Task: estimate the GGA-PBEsol result for sphalerite ZnTe (+1.6% (001) biaxial strain, out-of-plane dimension fixed) (remark: without LO-TO splitting).
Answer: top optical phonon 176 cm⁻¹
Measurements on unstrained ZnTe (zinc blende, F-43m) find a highest zone-centre phonon of 177 cm⁻¹ (single crystal, 300 K, off-resonance Raman).

Task: estimate the GGA-PBEsol result for InAu2Hf (space group Fm-3m) (remark: without LO-TO splitting).
Answer: top optical phonon 129 cm⁻¹